crystal	symmetry	case	functional	remark	result	lab value
Zr3AlO	Pm-3m	(100) surface	DFT (PBEsol)	-	surface energy γ 1.47 J/m²	-
CoZn$_{3}$	I4/mmm	-	r2SCAN meta-GGA	-	net magnetization 0.26 μ_B/atom	-
Ge$_{2}$O$_{7}$Sr$_{3}$	I4/mmm	-	r2SCAN+rVV10	-	density ρ 5.98 g/cc; energy relative to competing phases 46 meV per atom; E$_{coh}$ 5.49 eV atom⁻¹	-
Cu$_{6}$Fe$_{2}$Ge$_{3}$S$_{12}$Zn	I-4	temperature: 300	HSE06 hybrid DFT	without scattering by spins	BTE-calculated κ$_{latt}$ in the direction of easiest heat flow at 300 K (DFT-HSE06) 5.96 W/mK; isotropic average of κ$_{l}$ at 300 K in the absence of isotopic disorder (HSE06 Boltzmann transport calculation) 5.84 W/mK; 300 K lattice thermal conductivity (LTC) along a from the Peierls–Boltzmann equation using HSE06 5.72 W/mK; κ$_{lat}$ along the b axis at 300 K from the phonon Boltzmann equation in HSE06 5.72 W/mK; lattice thermal cond. κ$_{latt}$ ∥ c (T = 300 K, HSE06, Boltzmann eq.) 5.96 W/mK	-
Ag$_{2}$O$_{3}$Si	P2$_{1}$2$_{1}$2$_{1}$	-	r2SCAN meta-GGA	-	r2SCAN-BTE phonon thermal conductivity at 300 K, maximised over all directions 1.98 W/mK	-
B20 GeRu	P2$_{1}$3	-	evGW0 from r2SCAN	-	lowest direct quasiparticle bandgap at the evGW₀ level 0.45 eV	band gap 0.15 eV (B20 cubic, ceramic, electrical resistivity)
Al$_{5}$O$_{8}$Zn	F-43m	-	DFT (PBEsol)	-	density ρ 4.05 g/cc; energy relative to competing phases 214 meV per atom; density of states at the Fermi level 0.09 per eV per atom	-
CuSeY$_{2}$	Cmcm	-	r2SCAN meta-GGA	-	formation energy from the elements -1.14 eV atom⁻¹	-
GeLi$_{2}$Te$_{4}$Zn	I-4	-	AMSET without the carriers' screening of phonons (r2SCAN's bands fitted to HSE06's, with spin-orbit coupling)	-	POP share of the total hole scattering rate at 600 K (pure crystal) 93 %; ratio of the maximum p-type power factor along the best axis to the worst-axis power factor at the same carrier concentration (AMSET, 600 K) 1.1; maximum p-type power factor along the best axis at 600 K from AMSET 13.0 μW/(cm K²); AMSET electrical conductivity at 600 K for a hole concentration of 10¹⁹ cm⁻³ 36 S/cm; μ$_{h}$ (p = 10¹⁹ cm⁻³, 600 K, AMSET) 23 cm²/(V s)	-
Cu$_{3}$In(0001) slab	P6$_{3}$/mmc	-	r2SCAN meta-GGA	-	work function 4.63 eV	-
Ba$_{2}$BiInSe$_{5}$	Cmc2$_{1}$	-	HSE06 hybrid DFT	-	formation energy from the elements -1.37 eV atom⁻¹	-
Ag$_{2}$Al$_{2}$STe$_{3}$	C2	-	HSE06 hybrid DFT	-	HSE06 maximum zone-center phonon frequency without the non-analytical term correction 400 cm⁻¹; integrated molar absorption coefficient of the strongest IR line at the HSE06 level 709 km/mol per formula unit; volume-normalised total infrared band strength at the HSE06 level 9.97 km/mol per Å³; fraction of the total IR intensity in the strongest line (HSE06) 32 %; ν (strongest IR line, HSE06) 400 cm⁻¹	-
Ga$_{4}$MnS$_{8}$Zn	P-4	temperature: 300	DFT (PBEsol)	-	four-phonon scattering fraction for heat-carrying phonons at 300 K (BTE, PBEsol) 9.0 %; phonon mean free path at 50% cumulative lattice thermal conductivity at 300 K (BTE, PBEsol) 125.2 nm	-
Fe$_{3}$MnSi$_{4}$	R3	double counting: fixed, bands: pbesol, kelvin: 600, wavelength: 5000	PBEsol+DMFT at 600 K with a fixed double counting, paramagnetic, from the conductivity under 0.5 eV	-	DMFT plasma frequency from the optical conductivity below 0.5 eV 2.99 eV	-
CdMg$_{2}$Te$_{3}$	Cc	temperature: 300, grain: 20	r2SCAN+rVV10	-	r2SCAN-BTE phonon thermal conductivity at 300 K, maximised over all directions 4.78 W/mK; lattice contribution to the thermal conductivity at 300 K (directional average, single isotope per element, r2SCAN + BTE) 4.61 W/mK; four-phonon contribution to the total scattering rate of heat-carrying phonons at 300 K (BTE, r2SCAN) 17.8 %; cutoff MFP giving half of the total lattice thermal conductivity at 300 K by the BTE with the r2SCAN meta-GGA 162.7 nm; κ$_{L}$ along a at 300 K (BTE, r2SCAN) 4.63 W/mK; lattice thermal conductivity along the b axis at 300 K (BTE, r2SCAN) 4.29 W/mK	-
Cl$_{4}$LiY	I4$_{1}$/a	temperature: 300	Boltzmann equation in PET-MAD, on a structure that the potential relaxed and DFT didn't	-	average κ$_{L}$ at 300 K (MLIP, BTE) 1.46 W/mK; maximum directional lattice thermal conductivity κ$_{lat}$ at T = 300 K (BTE with MLIP force constants) 1.46 W/mK; κ$_{L}$ along the lowest-κ direction at 300 K (MLIP, BTE) 1.45 W/mK; anisotropy factor κ$_{lat}$(max)/κ$_{lat}$(min) at T = 300 K from the BTE with MLIP force constants 1.01; κ$_{L}$,avg (300 K, isotopically pure, BTE, MLIP) 1.47 W/mK; average phonon linewidth-to-frequency ratio at 300 K from the Boltzmann transport equation with a machine-learned interatomic potential 5.00 %	-
δ1-MoN(0001) slab	-	-	r2SCAN meta-GGA	-	work function 5.80 eV	MoN (phase not stated): work function 5.33 eV (capacitor top electrode material)
Ca$_{3}$InLi	Cmcm	-	r2SCAN meta-GGA	-	bulk modulus B 25 GPa	-
ClCuO$_{2}$Sr$_{2}$	R-3m	-	the Bethe-Salpeter equation for an X-ray absorption spectrum (on r2SCAN's bands)	-	BSE absorption cross-section at the first O K-edge peak 2.14 Mb	-
ilmenite CdO$_{3}$Sn	R-3	-	r2SCAN meta-GGA	-	calculated min. direct gap 1.90 eV	band gap 3.07 eV (ilmenite)
Cu$_{2}$LiSe$_{2}$	P-4m2	-	r2SCAN meta-GGA	-	formation energy from the elements -0.53 eV atom⁻¹	-
Pb2GeTeSe2	P3m1	-	r2SCAN+rVV10	-	density ρ 7.53 g/cc; energy relative to competing phases 40 meV per atom; E$_{coh}$ 3.46 eV atom⁻¹	-
Cd$_{2}$HgO$_{3}$	R-3m	-	HSE06 hybrid DFT	-	calculated min. direct gap 1.54 eV; calculated band-gap energy (incl. SOC) 1.38 eV; density ρ 8.62 g/cc; energy relative to competing phases 11 meV per atom	-
S$_{2}$Sc$_{3}$Se	Immm	-	r2SCAN meta-GGA	-	shear modulus G 55 GPa; Young's modulus (Y) 139 GPa	-
α-O$_{3}$SiSr	C2/c	-	r2SCAN+rVV10	-	formation energy from the elements -3.31 eV atom⁻¹	formation enthalpy -1633 kJ/mol (298 K, Kubaschewski's thermochemical tables)
LiMg$_{6}$	P6$_{3}$/m	spin-orbit: if heavy	linear response in r2SCAN	-	electron-phonon coupling constant λ 0.22	-
CdCu$_{2}$GeS$_{3}$Se	Cm	-	r2SCAN meta-GGA	-	cell volume per atom 20.5 Å³/atom	-
SmScSe3	Pnma	temperature: 300, grain: 50	Boltzmann equation in r2SCAN	-	κ$_{l}$,avg (300 K, phonon BTE, r2SCAN) 1.44 W/mK; smallest eigenvalue of the κ$_{L}$ tensor at 300 K (r2SCAN-BTE) 1.32 W/mK; ratio of largest to smallest principal lattice thermal conductivity at 300 K from the phonon Boltzmann equation at the r²SCAN level 1.24; mean ratio of phonon line width to phonon frequency at 300 K (DFT-BTE, r2SCAN) 2.00 %; Wigner coherence term as a fraction of the total lattice thermal conductivity at 300 K (r2SCAN, Boltzmann transport) 15.02 %; average lattice thermal conductivity at 300 K for a grain size of 50 nm (r2SCAN) 1.1 W/mK	-
Ba$_{3}$MnO$_{5}$	I4/mcm	-	r2SCAN+U	-	net magnetization 0.00 μ_B/atom	-
O$_{6}$Pb$_{2}$Pt	Pnnm	temperature: 300	r2SCAN meta-GGA	without scattering by electrons	r2SCAN-BTE phonon thermal conductivity at 300 K, maximised over all directions 7.98 W/mK; lattice contribution to the thermal conductivity at 300 K (directional average, single isotope per element, r2SCAN + BTE) 7.28 W/mK; κ$_{L}$ along a at 300 K (BTE, r2SCAN) 7.98 W/mK; lattice thermal conductivity along the b axis at 300 K (BTE, r2SCAN) 7.82 W/mK; lattice thermal conductivity along [001] at 300 K obtained by solving the BTE with r2SCAN force constants 5.99 W/mK	-
Ge$_{3}$W$_{5}$	I4/mcm	-	G0W0@r2SCAN	-	hot-electron lifetime at 2 eV (G0W0) 6.4 fs; electron IMFP at 2 eV (G0W0) 1.8 nm; electron IMFP at 5 eV (G0W0) 0.7 nm; G0W0 quasiparticle lifetime of holes 2 eV below the Fermi level 9.1 fs; inelastic scattering length of holes at 2 eV in the G0W0 approximation 2.25 nm	-
Fe$_{7}$W$_{6}$	R-3m	-	r2SCAN meta-GGA	-	density ρ 14.42 g/cc; energy relative to competing phases 129 meV per atom; E$_{coh}$ 6.06 eV atom⁻¹; density of states at the Fermi level 0.90 per eV per atom	-